First-principles data

Formula  Symmetry  System  experiment  Theory  Result
SnGe3Si10  R3m  -  -  r²SCAN  a 3.927 Å; unit-cell parameter c 67.70 Å; density 3.402 g/cm3; nearest-neighbor distance averaged over all atoms 2.387 Å
C6H10N2O4  Ibam  -  a = 8.251, b = 12.409, c = 7.026 Å (single crystal, 293 K, single-crystal X-ray diffraction, on the paper's own axes)  HSE06+D3  a 8.295 Å; lattice constant b 12.22 Å; unit-cell parameter c 6.921 Å; density 1.649 g/cm3; nearest-neighbor distance averaged over all atoms 1.125 Å; distance from oxygen to the closest atom in its first coordination shell 1.258 Å
Ta9Cu  Cmmm  at 1.5 GPa  -  r²SCAN  a 3.344 Å; lattice constant b 4.591 Å; unit-cell parameter c 22.66 Å; density 16.15 g/cm3; nearest-neighbor distance averaged over all atoms 2.778 Å; distance from tantalum to the closest atom in its first coordination shell 2.647 Å
YRh2B2C  I4/mmm  at 10 GPa  -  r²SCAN  a 3.715 Å; unit-cell parameter c 10.20 Å; density 7.746 g/cm3; nearest-neighbor distance averaged over all atoms 1.892 Å; distance from rhodium to the closest atom in its first coordination shell 2.145 Å; largest Rh–ligand distance in the first coordination shell 2.145 Å
Ni3Au2Zn3  P-4m2  -0.75% strain applied along the [001] axis  -  r²SCAN  a 3.764 Å; unit-cell parameter c 7.470 Å; density 12.02 g/cm3; nearest-neighbor distance averaged over all atoms 2.623 Å; distance from gold to the closest atom in its first coordination shell 2.607 Å; largest Au–ligand distance in the first coordination shell 2.696 Å
Mg2V2O7  P-1  +3% biaxial strain in the (001) plane  Mg2V2O7 (triclinic, P-1): a = 4.93, b = 5.42, c = 10.679 Å (powder XRD, on the paper's own axes); unstrained Mg2V2O7 (triclinic, P-1): density 3.1 g/cm³ (observed density)  HSE  a 5.068 Å; lattice constant b 5.590 Å; unit-cell parameter c 10.44 Å; density 3.162 g/cm3; nearest-neighbor distance averaged over all atoms 1.752 Å; distance from oxygen to the closest atom in its first coordination shell 1.623 Å
bcc V  -  (111) plane strained biaxially by +1%  unstrained V (bcc, Im-3m): a = 3.027 Å (293 K), density 6.1 g/cm³  r²SCAN  a 2.984 Å; density 6.372 g/cm3; nearest-neighbor distance averaged over all atoms 2.533 Å; distance from vanadium to the closest atom in its first coordination shell 2.533 Å; largest V–ligand distance in the first coordination shell 2.601 Å; ε_⊥ (normal to the (111) plane) -1.974 %
Ca6In2O  Fm-3m  -  -  r²SCAN  a 9.955 Å; density 3.273 g/cm3; nearest-neighbor distance averaged over all atoms 2.657 Å; distance from calcium to the closest atom in its first coordination shell 2.410 Å; largest Ca–ligand distance in the first coordination shell 2.410 Å
foordite SnNb2O6  -  -  SnNb2O6 (C2/c): a = 17.12 Å (film, 20 nm, X-ray diffraction, on the paper's own axes)  r²SCAN  a 17.18 Å; lattice constant b 4.890 Å; unit-cell parameter c 5.585 Å; density 5.673 g/cm3; nearest-neighbor distance averaged over all atoms 1.911 Å; lattice parameter β (conventional cell) 91.41 °
VPtGa  Cmcm  -1.5% strain applied along the [010] axis  -  GGA-PBEsol  a 4.357 Å; lattice constant b 7.423 Å; unit-cell parameter c 5.258 Å; density 12.33 g/cm3; nearest-neighbor distance averaged over all atoms 2.533 Å; distance from platinum to the closest atom in its first coordination shell 2.485 Å
Ti3Sn  Pm-3m  -  Ti3Sn (P63/mmc): density 6 g/cm³  r²SCAN  a 4.154 Å; density 6.075 g/cm3; nearest-neighbor distance averaged over all atoms 2.938 Å; distance from titanium to the closest atom in its first coordination shell 2.938 Å; largest Ti–ligand distance in the first coordination shell 2.938 Å
Co4CuAl3  Pmmm  at p = 1.5 GPa  -  GGA-PBEsol  a 2.819 Å; lattice constant b 3.951 Å; unit-cell parameter c 7.925 Å; density 7.154 g/cm3; nearest-neighbor distance averaged over all atoms 2.417 Å; mean first-shell distance at the Co site 2.488 Å
In3GaPAs3  Cm  (001) plane strained biaxially by -2%  -  r²SCAN  a 13.67 Å; lattice constant b 4.120 Å; unit-cell parameter c 7.386 Å; density 5.412 g/cm3; nearest-neighbor distance averaged over all atoms 2.499 Å; distance from phosphorus to the closest atom in its first coordination shell 2.393 Å
TaRhCoPt  Pmmm  +1% strain applied along the [001] axis  -  GGA-PBEsol  a 3.723 Å; lattice constant b 3.811 Å; unit-cell parameter c 3.902 Å; density 16.13 g/cm3; nearest-neighbor distance averaged over all atoms 2.664 Å; distance from tantalum to the closest atom in its first coordination shell 2.664 Å
Ni3Ag2PtCu9  Cm  -  -  GGA-PBEsol  a 4.534 Å; lattice constant b 7.858 Å; unit-cell parameter c 10.43 Å; density 10.47 g/cm3; nearest-neighbor distance averaged over all atoms 2.503 Å; lattice parameter β (conventional cell) 98.29 °
Co3Pd  P63/mmc  spins alternating (0001) planes  -  r²SCAN  a 5.115 Å; unit-cell parameter c 4.239 Å; density 9.794 g/cm3; nearest-neighbor distance averaged over all atoms 2.486 Å
Y3NiLiCuAl3  P-62c  (0001) plane strained biaxially by +0.8%  -  r²SCAN  a 7.085 Å; unit-cell parameter c 8.104 Å; density 4.496 g/cm3; nearest-neighbor distance averaged over all atoms 2.728 Å; distance from copper to the closest atom in its first coordination shell 2.806 Å; largest Cu–ligand distance in the first coordination shell 2.957 Å
Co7Ga3  C2/m  -  -  GGA-PBEsol  a 11.63 Å; lattice constant b 4.030 Å; unit-cell parameter c 4.882 Å; density 9.291 g/cm3; nearest-neighbor distance averaged over all atoms 2.387 Å; lattice parameter β (conventional cell) 103.8 °
SrCaPtCuAl4  C2  ordered variant in Amm2  -  r²SCAN  a 4.177 Å; lattice constant b 11.03 Å; unit-cell parameter c 7.236 Å; density 4.924 g/cm3; nearest-neighbor distance averaged over all atoms 2.638 Å
C6H10INO2  P-1  at 2 GPa  C6H10INO2 (P-1): a = 6.165, b = 6.762, c = 11.761 Å (single crystal, 293 K, single-crystal X-ray diffraction, on the paper's own axes)  r²SCAN+D3(BJ)  a 5.495 Å; lattice constant b 6.225 Å; unit-cell parameter c 11.52 Å; density 2.400 g/cm3; nearest-neighbor distance averaged over all atoms 1.181 Å; distance from nitrogen to the closest atom in its first coordination shell 1.022 Å
SnSi4C  Imm2  (001) plane strained biaxially by -3.6%  -  r²SCAN  a 3.534 Å; lattice constant b 3.642 Å; unit-cell parameter c 16.58 Å; density 3.783 g/cm3; nearest-neighbor distance averaged over all atoms 2.182 Å; distance from silicon to the closest atom in its first coordination shell 2.013 Å
Pt2In  P6_3/mmc  -  -  r²SCAN  a 4.548 Å; unit-cell parameter c 5.664 Å; density 16.53 g/cm3; nearest-neighbor distance averaged over all atoms 2.695 Å; distance from indium to the closest atom in its first coordination shell 2.626 Å; largest In–ligand distance in the first coordination shell 2.983 Å
ZrTaSTe3  P3m1  (0001) plane strained biaxially by -1.5%  -  r²SCAN+D3(BJ)  a 3.677 Å; unit-cell parameter c 13.37 Å; density 7.289 g/cm3; nearest-neighbor distance averaged over all atoms 2.731 Å; distance from tellurium to the closest atom in its first coordination shell 2.809 Å; largest Te–ligand distance in the first coordination shell 2.858 Å
SrCa2Ni9  R-3m  -  -  GGA-PBEsol  a 4.974 Å; unit-cell parameter c 23.87 Å; density 6.778 g/cm3; nearest-neighbor distance averaged over all atoms 2.526 Å